Calculated properties

| crystal | space group | system | method | remark | result | measured |
|---|---|---|---|---|---|---|
| K2SrThSe4 | P2/m, No. 10 | As(Se) (next to 3 K, 2 Sr and 1 Th), 1 in 16 | RS-DDH | doubtful | calculated largest eigenvalue gap in the neighborhood of the Fermi level 1.621 eV | - |
| Mg2InCr3S8 | R-3m, No. 166 | Cu(Mg), 1 in 4 | HSE06 | not the ground state | calculated largest eigenvalue gap in the neighborhood of the Fermi level 1.495 eV; calculated energy of the lowest unoccupied state relative to the highest occupied state 0.000 eV; cell spin magnetic moment 17 μ_B; largest local spin magnetic moment μ_spin 3.062 μ_B | - |
| In4Al3P3As4 | Cm | Ge substituting for Al (site 2 of 3), 1 in 9 | HSE06 | doubtful | calculated largest eigenvalue gap in the neighborhood of the Fermi level 0.227 eV; cell spin magnetic moment 0.500 μ_B; largest local spin magnetic moment μ_spin 0.064 μ_B | - |
| LuVO4 | Cmcm, No. 63 | - | PBEsol | - | calculated largest eigenvalue gap in the neighborhood of the Fermi level 3.212 eV; calculated energy of the lowest unoccupied state relative to the highest occupied state 3.212 eV | LuVO4 (I41/amd): band gap 3.87 eV (luminescence excitation spectra) |
| AgBC4N4 | P-43m, No. 215 | Ni(Ag), 1 in 4 | r²SCAN+rVV10 | doubtful: the cell's symmetry or starting geometry may have kept it from a lower structure | calculated largest eigenvalue gap in the neighborhood of the Fermi level 2.428 eV; calculated energy of the lowest unoccupied state relative to the highest occupied state 0.000 eV | - |
| GeSi2 | P2/m, No. 10 | - | HSE12 | - | calculated largest eigenvalue gap in the neighborhood of the Fermi level 1.281 eV; calculated energy of the lowest unoccupied state relative to the highest occupied state 1.281 eV | - |
| monoclinic AlNbO4 | C2/m | Ga substituting for Al, 25% Ga | HSE06 | - | calculated largest eigenvalue gap in the neighborhood of the Fermi level 5.215 eV; calculated energy of the lowest unoccupied state relative to the highest occupied state 5.215 eV | - |
| Pb7S2Se3Te2 | P-1, No. 2 | Br(Se) (site 1 of 2), 1 in 6 | rev-vdW-DF2 | - | calculated largest eigenvalue gap in the neighborhood of the Fermi level 0.429 eV; calculated energy of the lowest unoccupied state relative to the highest occupied state 0.000 eV | - |
| Rb2LiLuCl6 | Fm-3m | - | LDA | - | calculated largest eigenvalue gap in the neighborhood of the Fermi level 4.942 eV; calculated energy of the lowest unoccupied state relative to the highest occupied state 4.942 eV | - |
| CaIn2TiO6 | R3, No. 146 | - | HSE03 | - | calculated largest eigenvalue gap in the neighborhood of the Fermi level 4.067 eV; calculated energy of the lowest unoccupied state relative to the highest occupied state 4.067 eV | - |
| YGa2AlN4 | Pmm2, No. 25 | - | SOGGA | - | calculated largest eigenvalue gap in the neighborhood of the Fermi level 1.549 eV; calculated energy of the lowest unoccupied state relative to the highest occupied state 1.549 eV | - |
| chalcopyrite CuInS2 | I-42d, No. 122 | Li(Cu), 1 in 8 | LC-ωPBE | - | calculated largest eigenvalue gap in the neighborhood of the Fermi level 6.151 eV; calculated energy of the lowest unoccupied state relative to the highest occupied state 6.151 eV | undoped CuInS2 (chalcopyrite, I-42d): band gap 1.5 eV |
| CsMg4Bi3 | P4/mmm, No. 123 | V(Cs)^0, 32-atom cell | HSE06 | - | calculated largest eigenvalue gap in the neighborhood of the Fermi level 1.163 eV; calculated energy of the lowest unoccupied state relative to the highest occupied state 0.000 eV | - |
| In3Ga3AlSb7 | Cm | - | HSE06 | - | calculated largest eigenvalue gap in the neighborhood of the Fermi level 0.617 eV; calculated energy of the lowest unoccupied state relative to the highest occupied state 0.617 eV | - |
| V2CdCl6 | C2/m, No. 12 | Nb(V), 1 in 6 | DD-r²SCANH | not the ground state; doubtful: the cells may be in different spin or electronic states, so their differences needn't come from the stated change | calculated largest eigenvalue gap in the neighborhood of the Fermi level 3.623 eV; calculated energy of the lowest unoccupied state relative to the highest occupied state 3.623 eV; cell spin magnetic moment 12 μ_B | - |
| tetragonal BaWO4 | - | Se(O), 3.12% Se | HSE06 | - | calculated largest eigenvalue gap in the neighborhood of the Fermi level 4.326 eV; calculated energy of the lowest unoccupied state relative to the highest occupied state 4.326 eV | - |